Compound  Symmetry  System  Theory  Result  measured
ordered Al0.75In0.25  I4/mmm  (001) biaxial strain, ε = -2%  GGA-PBEsol  lattice constant a 4.146 Å  -
Cd2Ga2O5  P-3m1  under 4 GPa pressure  rev-vdW-DF2  lattice constant a 3.096 Å; lattice constant c 12.33 Å; density 7.207 g/cm³; mean distance to the nearest neighbour 2.119 Å  -
YMn6NiO12  C2/m  -  PBE+U  lattice constant a 10.55 Å; lattice constant b 7.525 Å; lattice constant c 7.329 Å; β of the conventional cell 133.8 °  -
SrPbRu2O6  I-42m  -0.5% biaxial strain in the (001) plane  GGA-PBE  lattice constant a 5.541 Å; lattice constant c 8.108 Å; density 7.912 g/cm³; mean distance to the nearest neighbour 2.116 Å; shortest distance from Sr to its first shell of neighbours 2.566 Å; longest distance from Sr to its first shell of neighbours 2.770 Å  -
Cu2PbO2  C2/c  -  GGA-PBE  lattice constant a 8.268 Å; lattice constant b 8.461 Å; lattice constant c 6.103 Å; density 7.709 g/cm³; mean distance to the nearest neighbour 1.955 Å; β of the conventional cell 132.3 °  a = 8.223, b = 8.289, c = 6.015 Å (diffraction, on the paper's own axes)
Sr2SeSO2  Cc  (001) biaxial strain, ε = +3%  GGA-PBEsol  lattice constant a 15.53 Å; lattice constant b 8.506 Å; lattice constant c 9.588 Å; density 4.083 g/cm³; mean distance to the nearest neighbour 2.026 Å; shortest distance from S to its first shell of neighbours 1.707 Å  -
Mo2SeTe3  P3m1  -2% uniaxial strain along [0001]  rVV10  lattice constant a 3.544 Å; lattice constant c 13.67 Å; density 7.300 g/cm³; mean distance to the nearest neighbour 2.703 Å; shortest distance from Se to its first shell of neighbours 2.601 Å; longest distance from Se to its first shell of neighbours 2.601 Å  -
NiAs-type CrTe  -  spin-paired calculation  GGA-PBE  lattice constant a 4.215 Å; lattice constant c 4.861 Å; density 7.976 g/cm³; mean distance to the nearest neighbour 2.575 Å  CrTe (hexagonal pyrrhotite structure, P63/mmc): a = 3.989, c = 6.224 Å
Cr2AlNbSe6  R3  (0001) biaxial strain, ε = +0.75%  GGA-PBEsol  lattice constant a 6.404 Å; lattice constant c 16.67 Å; density 5.870 g/cm³; mean distance to the nearest neighbour 2.501 Å; shortest distance from Se to its first shell of neighbours 2.481 Å; longest distance from Se to its first shell of neighbours 2.634 Å  -
ordered Sn0.5Ge0.5Se  Pmc21  -3% strain applied along the [100] axis  rVV10  lattice constant a 3.959 Å; lattice constant b 4.701 Å; lattice constant c 11.52 Å; density 5.409 g/cm³; mean distance to the nearest neighbour 2.654 Å; shortest distance from Se to its first shell of neighbours 2.598 Å  -
TiSiC2  Cm  (001) biaxial strain, ε = -0.8%  GGA-PBE  lattice constant a 36.57 Å; lattice constant b 3.183 Å; lattice constant c 5.642 Å; density 3.543 g/cm³; mean distance to the nearest neighbour 1.925 Å; shortest distance from C to its first shell of neighbours 1.854 Å  -
SrHfCu2Sb4  P4mm  under 4 GPa pressure  GGA-PBE  lattice constant a 4.244 Å; lattice constant c 9.851 Å; density 8.238 g/cm³; mean distance to the nearest neighbour 2.848 Å; shortest distance from Cu to its first shell of neighbours 2.612 Å; longest distance from Cu to its first shell of neighbours 2.649 Å  -